Within HSE, type-II clathrate Na3Si17 is found to have a formation energy of 0.0 eV per atom.
Within GGA-PBEsol, beta-RuP4 (space group P-1) is found to have a lattice constant a of 4.696 Å, a lattice constant b of 7.129 Å, a lattice constant c of 7.507 Å, a cell angle α of 111.22 degrees, a cell angle β of 90.35 degrees and a cell angle γ of 100.41 degrees. Measurements on it find a = 4.713 Å (diffraction, on the paper's own axes).
Within revPBE, Ga2BaGe2O8 (space group P2_1/c, no. 14) is found to have a lattice constant a of 8.951 Å, a lattice constant b of 10.160 Å, a lattice constant c of 9.620 Å and a cell angle β of 90.37 degrees.
Within rev-vdW-DF2, VCsO3 (space group Pbcm, no. 57) is found to have a formation energy of -2.5 eV per atom.
Within revPBE, Ni3S2 (space group R32, no. 155) is found to have a longitudinal speed of sound of 5.68 km/s, a transverse speed of sound of 3.01 km/s and a Debye temperature of 417 K.
ScAu2 (space group I4/mmm) was studied in B3LYP, where its lattice constant a equals 3.602 Å and its lattice constant c equals 8.896 Å. Experiment gives it a = 3.508, c = 8.725 Å (MoSi2 type).
Within r²SCAN, hexagonal CdSe (geometry: r2SCAN-rVV10) (remark: of the electrons alone, at long wavelengths) is found to have a refractive index of 2.52 and a birefringence of 0.0166. In the lab, it shows a refractive index of 2.54 (hexagonal, 6mm, at 1150 nm, uniaxial) and a size of the birefringence of 0.019 (single crystal, positive uniaxial).
CaSnO3 (space group Pnma) was studied in DFT-LDA, where its isotropic shear modulus equals 85.8 GPa, its isotropic Young's modulus equals 220 GPa, its isotropic Poisson's ratio equals 0.285, its elastic constant C11 equals 312 GPa, its elastic constant C12 equals 108 GPa and its elastic constant C13 equals 129 GPa. Measurements on it find a shear modulus of 88 GPa (powder, ultrasonic interferometry).
Within r²SCANh, Re2O7 (space group P212121) is found to have a calculated band gap of 4.1 eV.
Heusler MnRh2Ge was studied in BEEF-vdW, where its formation energy equals -0.5 eV per atom.
ferroelectric TaLiO3 (space group R3c, no. 161) was studied in SCAN, where its lattice constant a equals 5.121 Å and its lattice constant c equals 13.779 Å. Experiment gives it a = 5.153, c = 13.767 Å (powder XRD).
Within r²SCANh, Pd2TiIn (space group Fm-3m) is found to have a net magnetic moment of 0.2 μB per atom.
Within r²SCAN, In3Lu5 (space group P6_3/mcm, no. 193) is found to have a lattice constant a of 8.846 Å and a lattice constant c of 6.387 Å.
cubic SnCs2Br6 was studied in AM05, where its formation energy equals -1.2 eV per atom.
Fe4Bi2O9 (space group Pbam, no. 55) was studied in HSE06+D3 (remark: D3 may have made this false), where its calculated least direct gap equals 3.59 eV. In the lab, Fe4Bi2O9 (Pbam) shows a smallest direct gap of 2.8 eV (film, optical).
Ni2In-type GaPtMn was studied in r²SCAN, where its lattice constant a equals 4.328 Å and its lattice constant c equals 5.588 Å. Experiment gives it a = 4.328, c = 5.576 Å (diffraction).
Within B3LYP, Ag5SbS4 (space group Cmc21) (remark: it relaxed far from the starting structure) is found to have a calculated least direct gap of 2.14 eV. Experimentally, it has a band gap of 1.62 eV (stephanite, powder, diffuse reflectance spectroscopy).
Within revPBE, Ba(IO3)2·H2O (space group C2/c, no. 15) is found to have a volume of 18 Å³ per atom. When it is measured, the volume is 14.91 Å³/atom (diffraction).
Within r²SCANh, beta-PbO2 (space group P4_2/mnm, no. 136) is found to have a calculated band gap of 0.0 eV. In experiments on it, the optical gap is 1.7 eV (β).
Within optB86b-vdW, NaCl-type TbN is found to have an isotropic shear modulus of 127 GPa, an isotropic Young's modulus of 305 GPa, an isotropic Poisson's ratio of 0.200, an elastic constant C11 of 358 GPa, an elastic constant C12 of 75.3 GPa and an elastic constant C13 of 75.3 GPa.
K3B6O10Cl (space group R3m, no. 160) was studied in rev-vdW-DF2, where its volume equals 13 Å³ per atom. As measured, it has a volume of 12.99 Å³/atom (296 K, diffraction).
alpha-USi2 was studied in GGA-PBEsol, where its formation energy equals -0.3 eV per atom. In experiments on USi2 (I41/amd), the formation enthalpy is -131 kJ/mol (direct-reaction calorimetry).
Ba3MgSb2O9 (space group P63/mmc) was studied in HSEsol (remark: of the electrons alone, at long wavelengths), where its refractive index equals 1.90 and its birefringence equals 0.0258.
Within revTPSS, ZnSe is found to have an isotropic shear modulus of 26.8 GPa, an isotropic Young's modulus of 70.1 GPa, an isotropic Poisson's ratio of 0.308, an elastic constant C11 of 82.8 GPa, an elastic constant C12 of 49.8 GPa and an elastic constant C13 of 49.8 GPa. In the lab, it shows a shear modulus of 29.1 GPa, a Young's modulus of 69 GPa, a Poisson's ratio of 0.28 (polycrystal, CVD), a C11 of 81 GPa (cubic ZnS structure) and a C12 of 51.5 GPa (cubic).